{"formula": "Sn4S5Se3", "sg": "R3m", "case": "Ga substituting for Sn (next to 4 S and 2 Se), 12.5% Ga", "xc": "HSE06+D3(BJ)", "theoretical HOMO-LUMO gap [eV]": 0.000}
{"formula": "zinc-blende CdSe", "sg": "F-43m", "case": "(110) surface, 6.6 Å film", "xc": "GGA-PBE", "electron affinity χ [eV]": 4.21, "measured": "CdSe (wurtzite, P63mc): electron affinity = 4.95 eV (300 K)"}
{"formula": "rhombohedral TaSiC₂", "sg": "R3m", "case": "neutral Li interstitial, pure-element reservoirs, 28-atom supercell", "xc": "r²SCAN", "remark": "doubtful", "energy of formation [eV]": 0.13}
{"formula": "(100) marcasite-type ruthenium diantimonide surface", "case": "6.0 Å thick layer", "xc": "GGA-PBE", "work function Φ [eV]": 4.46}
{"formula": "cubic ordered Ba₀.₅Ca₀.₅Zr₀.₅Hf₀.₅O₃", "sg": "F-43m", "xc": "optB88-vdW", "volume [Å³ per atom]": 14.4}
{"formula": "(110) cubic Cs₂AgGaF₆ surface", "sg": "Fm-3m", "case": "6.4 Å thick layer", "xc": "PBE+D3", "remark": "doubtful: it includes the strain energy of another functional's geometry", "γ_surf [J m-2]": 0.43}
{"formula": "(010) orthorhombic VCoSi surface", "sg": "Pnma", "case": "3.5 Å thick layer", "xc": "r²SCAN", "work function Φ [eV]": 4.66}
{"formula": "orthorhombic LiGaO₂ (lithium gallate)", "sg": "Pna2₁", "xc": "r²SCAN", "lattice constant a [Å]": 5.411, "unit-cell parameter b [Å]": 6.355, "cell parameter along the c axis [Å]": 5.008, "ρ_calc [g/cm³]": 4.191, "average distance from each atom to its closest neighbor [Å]": 1.879, "average bond length from Ga to its 4 closest atoms [Å]": 1.857, "measured": "a = 5.406, c = 5.013 Å (on the paper's own axes), density = 4.187 g/cm³ (orthorhombic, point group mm2, single crystal)"}
{"formula": "orthorhombic ordered Sc₀.₇₅In₀.₂₅N", "sg": "Cmmm", "case": "neutral N vacancy (next to 1 In and 5 Sc), supercell of 32 atoms", "xc": "LDA", "remark": "doubtful", "total spin moment per cell [μ_B]": 0.267, "largest on-site spin moment [μ_B]": 0.046}
{"formula": "(110) rock-salt sodium chloride surface", "case": "8.0 Å thick layer", "xc": "GGA-PBE", "average distance from each atom to its closest neighbor [Å]": 2.733, "distance between the top and bottom atomic planes of the slab [Å]": 6.090, "min. internuclear distance [Å]": 2.710}
{"formula": "Hg2STe", "sg": "R3m", "case": "In substituting for Hg (next to 1 S and 3 Te), 1 in 14", "xc": "GGA-PBEsol", "substitutional energy [eV]": -0.51}
{"formula": "YSc4N5", "sg": "Immm", "case": "Ti substituting for Sc (site 1 of 2), 12.5% Ti", "xc": "GGA-PBE", "theoretical HOMO-LUMO gap [eV]": 0.000}
{"formula": "monoclinic Ir₃Te₂Se₄", "sg": "Cm", "xc": "r²SCAN", "DOS within ~0.4 eV of EF [states/eV per atom]": 0.216, "energy relative to the composition-weighted average of IrTe₂ and IrSe₂ in their C2/m forms [meV/atom]": -3.674}
{"formula": "tetragonal In₂AsN", "sg": "P-4m2", "case": "N-site Si, 25% Si substitution", "xc": "GGA-PBEsol", "lattice constant a [Å]": 4.052, "cell parameter along the c axis [Å]": 5.535, "doped-site bond distance d_avg, averaged over the 4 nearest neighbours [Å]": 2.551, "volumetric strain based on volume per atom [%]": 7.442}
{"formula": "(010) monoclinic ordered In₀.₅Ga₀.₂₅Al₀.₂₅P surface", "sg": "Cm", "case": "10.0 Å thick layer", "xc": "r²SCAN", "electron affinity χ [eV]": 4.20}
{"formula": "(010) orthorhombic ordered W₀.₅Mo₀.₅Si₂ surface", "sg": "Cmmm", "case": "7.8 Å thick layer", "xc": "RPBE", "remark": "doubtful: it includes the strain energy of another functional's geometry", "γ_surf [J m-2]": 2.29}
{"formula": "(100) orthorhombic ordered W₀.₅Mo₀.₅N surface", "sg": "Imm2", "case": "4.3 Å thick layer", "xc": "r2SCAN+rVV10", "remark": "doubtful: it includes the strain energy of another functional's geometry", "γ_surf [J m-2]": 2.51}
{"formula": "Cd4HgTe5", "sg": "I-4", "case": "(100) surface, 20.5 Å film", "xc": "GGA-PBEsol", "electron affinity χ [eV]": 4.50}
{"formula": "CsCl-type LaHg", "sg": "Pm-3m", "case": "(110) surface, 11.1 Å film", "xc": "GGA-PBE", "DOS within ~0.2 eV of EF [states/eV per atom]": 1.325}
{"formula": "cubic ordered In₀.₂₅Ga₀.₇₅As", "sg": "P-43m", "xc": "r²SCAN", "theoretical largest energy gap near the Fermi level [eV]": 0.546, "theoretical HOMO-LUMO gap [eV]": 0.546, "measured": "In0.25Ga0.75As (alloy, F-43m): band gap = 1.18 eV (film, strained on GaAs, optical measurement)"}
{"formula": "scotlandite (lead sulfite)", "case": "(010) surface plane, 8.1 Å thick layer", "xc": "SevenNet-0 (machine-learned potential)", "γ_surf [J m-2]": 0.33}
{"formula": "triclinic ordered Zr₀.₅Ti₀.₅SiO₄", "sg": "P1", "xc": "GGA-PBEsol", "shear modulus (VRH average) [GPa]": 15.22, "Young's modulus (Voigt–Reuss–Hill average) [GPa]": 31.66, "ν_VRH": 0.040, "longitudinal sound velocity vl (polycrystalline) [km/s]": 3.602, "transverse sound velocity vt of the polycrystalline aggregate [km/s]": 2.493, "elastic-constant Debye temperature TD [K]": 306.5}
{"formula": "(110) cubic cadmium telluride surface", "case": "7.0 Å thick layer", "xc": "PW91", "ionization potential (IP) [eV]": 5.31, "measured": "ionisation energy = 5.78 eV ((110) face)"}
{"formula": "monoclinic CuFeCl₄", "sg": "C2/m", "case": "sheet, 2 ML", "xc": "rev-vdW-DF2", "energy of cleavage [J m-2]": 0.23}
{"formula": "trigonal ZrSeTe", "sg": "P3m1", "xc": "GGA-PBE", "DOS within ~0.2 eV of EF [states/eV per atom]": 0.249, "mean carrier speed at the Fermi energy [10⁵ m/s]": 4.216}
{"formula": "rhombohedral TaNbCN", "sg": "R3m", "case": "Nb-site Zr, substituted fraction x = 1/7", "xc": "MACE-MPA-0 (machine-learned potential)", "substitutional energy [eV]": -1.43}
{"formula": "monoclinic ordered Zr₀.₅Ti₀.₅AsBr", "sg": "P2/m", "xc": "PBE+D3(BJ)", "lattice constant a [Å]": 6.118, "unit-cell parameter b [Å]": 3.522, "cell parameter along the c axis [Å]": 6.325, "ρ_calc [g/cm³]": 5.470, "average distance from each atom to its closest neighbor [Å]": 2.591, "cell angle beta (conventional cell) [°]": 91.69}
{"formula": "triclinic Hf₂ZrPtS₈", "sg": "P-1", "xc": "PBE0", "remark": "doubtful: it includes the strain energy of another functional's geometry", "energy relative to the composition-weighted average of HfPtS₄ and HfZrS₄ in their C2/m forms [meV/atom]": 36.68}
{"formula": "tetragonal FeN (iron mononitride)", "sg": "I-4m2", "case": "N-site Se, biaxial ε∥ = +2.4% on (001), 12.5% Se", "xc": "GGA-PBEsol", "lattice constant a [Å]": 3.032, "cell parameter along the c axis [Å]": 4.341, "doped-site bond distance d_avg, averaged over the 4 nearest neighbours [Å]": 2.239, "volumetric strain based on volume per atom [%]": 7.296}
{"formula": "Mg6Zn2Te7I", "sg": "Cm", "case": "far pair", "xc": "revTPSS", "remark": "doubtful: it includes the strain energy of another functional's geometry", "defect pairing energy (negative when pairing is favourable) [eV]": -0.886}
{"formula": "(0001) hcp cobalt surface", "case": "4.0 Å thick layer", "xc": "MACE-MPA-0 (machine-learned potential)", "γ_surf [J m-2]": 2.24, "measured": "Co (β (HCP), P63/mmc): mean surface energy = 2.1 J/m²"}
{"formula": "cubic S (sulfur)", "sg": "Pm-3m", "xc": "LDA", "DOS within ~0.4 eV of EF [states/eV per atom]": 0.444}